orthorhombic Ti2Al [Cmcm, orthorhombic] was studied in DFT-r2SCAN, where its volume equals 16 Å³ per atom. YCo2Al2 [I4/mmm] was studied in DFT-HSE06, where its volume equals 16 Å³ per atom. Within TASK, trigonal Ho2CN2O2 [P-3m1, trigonal] is found to have a net magnetic moment μ of 1.1 μ_B/atom. Within DFT-PBEsol, orthorhombic CsTlCu2Br4 [I222, orthorhombic] is found to have a volume of 33 Å³ per atom. Co4Ga3Sn [P4/mmm] (+1.5% uniaxial strain along [100]) was studied in DFT-PBEsol, where its density of electronic states g(E) within roughly 0.2 eV on either side of the Fermi level equals 0.705 states/eV per atom, its total energy per atom referenced to zero strain equals 1.500 meV per atom and its uniaxial stress (tension positive) equals 2.016 GPa. Within DFT-PBEsol, CoPtNi2Si4 [I4mm] is found to have an elastic constant C33 of 235.2 GPa, an elastic constant C44 of 50.48 GPa, a Poisson's ratio from the Hill-averaged bulk and shear moduli of 0.355, a longitudinal sound speed in the polycrystalline material of 5.513 km/s, a vt (polycrystal) of 2.615 km/s and a Debye temperature from elastic constants of 383.5 K. Within DFT-r2SCAN, tetragonal Hf5Bi4 [I4/m, tetragonal] (+0.8% biaxial strain in the (001) plane) is found to have a density of electronic states g(E) within roughly 0.2 eV on either side of the Fermi level of 0.891 states/eV per atom, a total energy per atom referenced to zero strain of 0.761 meV per atom and an average in-plane stress (tensile positive) of 0.746 GPa. Within PET-MAD-S 1.6 (machine-learned potential), triclinic CuAgAl2Te4 [P1, triclinic] is found to have an E_f of -0.4 eV/atom. tetragonal Y6Ga3O2 [I4/mmm, tetragonal] was studied in SevenNet-l3i5 (machine-learned potential), where its volume equals 23 Å³ per atom. Within OFR2, Cu3Au-type SnNi3 is found to have a volume of 12 Å³ per atom. As measured, it has a volume of 13.03 Å³/atom (diffraction). Within PET-OMat-S (machine-learned potential), tetragonal Nb4RuCo4Ni [P4/mmm, tetragonal] is found to have a bulk modulus B0 of 188 GPa. C32H30O8S2 [P-1] (at 1 GPa) was studied in r2SCAN+D3(BJ), where its wavenumber of the lowest-lying optical phonon at the Brillouin zone centre (negative if imaginary) equals 40.61 cm^-1.